First-principles data

- Cd2Mg3ZnS6 in Cm, no. 8: SevenNet-0 (machine-learned potential) E_form -1.05 eV per atom
- CaMgAl in Imma: AM05 E_form -0.19 eV per atom
- KAlMo2O8 in P-3m1, no. 164: DFT-r2SCAN E_form -2.44 eV per atom
- BaFeRhP2 in I-4m2, no. 119: TPSS E_form -0.88 eV per atom
- CdZn3Se4 in P-4m2: DFT-r2SCAN E_form -0.81 eV per atom
- Ti2ZrVGe2 in P-4m2: PET-MAD-S 1.6 (machine-learned potential) E_form -0.53 eV per atom
- Ir2BiSbP2 in P21, no. 4: MS2 (remark: doubtful: it includes the strain energy of another functional's geometry) E_form -0.42 eV per atom
- YPt2NiB in P4/mmm, no. 123: GAM E_form -0.50 eV per atom
- PdAg3 in P63/mmc, no. 194: vdW-DF3-opt2 E_form -0.05 eV per atom
- CoNiAg4 in P4/mmm, no. 123: MACE-MPA-0 (machine-learned potential) E_form 0.27 eV per atom
- LaAl3 in R-3m, no. 166: DFT-r2SCAN E_form -0.43 eV per atom; vs lab value: LaAl3 (P63/mmc): formation enthalpy -176 kJ/mol, or -0.456 eV/atom (powder, direct calorimetry)
- Zn3In2O6 in R3m, no. 160: BEEF-vdW E_form -1.48 eV per atom
- TaWMoRh in P4mm, no. 99: DFT-r2SCAN E_form -0.10 eV per atom
- hexagonal Pd2Ge in P-62m, no. 189: DFT-PBEsol E_form -0.58 eV per atom
- Li2InGaSe4 in I-4, no. 82: DFT (LDA) (remark: doubtful: it includes the strain energy of another functional's geometry) E_form -0.86 eV per atom
- Hf3C2F in P-3m1, no. 164: DFT (LDA) E_form -1.39 eV per atom
- ordered In0.25Ga0.75As in Amm2, no. 38: DFT-r2SCAN E_form -0.42 eV per atom
- Pb2CdTeO6 in Fm-3m: MACE-MPA-0 (machine-learned potential) E_form -1.22 eV per atom
- LaLuAg2O2 in Imma, no. 74: DFT-PBEsol E_form -1.99 eV per atom
- LaRhGa in C2/m, no. 12: SevenNet-l3i5 (machine-learned potential) (remark: doubtful: it relaxed to a cell whose proportions differ from the given one's by over 8%) E_form -0.79 eV per atom
- Co3In2Ge2 in Immm, no. 71: DFT-PBEsol E_form -0.05 eV per atom
- Mg2Nb2O7 in C2/m, no. 12: DFT (LDA) E_form -3.01 eV per atom
- ScSi2NbO8 in I-4m2, no. 119: DFT-r2SCAN E_form -3.19 eV per atom
- Sn5Ge2Pb3 in Imm2: DFT-HSE06 E_form 0.15 eV per atom
- Au2Cu2InSn in I4mm, no. 107: DFT-PBEsol E_form -0.13 eV per atom
- Al2B2PAs3 in Cm, no. 8: MACE-MPA-0+D3(BJ) (machine-learned potential) E_form -0.06 eV per atom
- cubic Laves phase TaCo2: MS0 E_form -0.25 eV per atom
- Hf2CN in P4/nmm, no. 129: DFT-HSE06 E_form -1.48 eV per atom
- Mn2PtNi9 in P-3m1, no. 164: optB88-vdW (remark: doubtful: it includes the strain energy of another functional's geometry) E_form -0.07 eV per atom
- PbGe9 in R3m: DFT-r2SCAN E_form 0.09 eV per atom
- TaPtAl in F-43m, no. 216: DFT-PBEsol E_form -0.65 eV per atom
- AgGa2PSe2 in I-4m2: DFT (LDA) (remark: doubtful: it includes the strain energy of another functional's geometry) E_form -0.35 eV per atom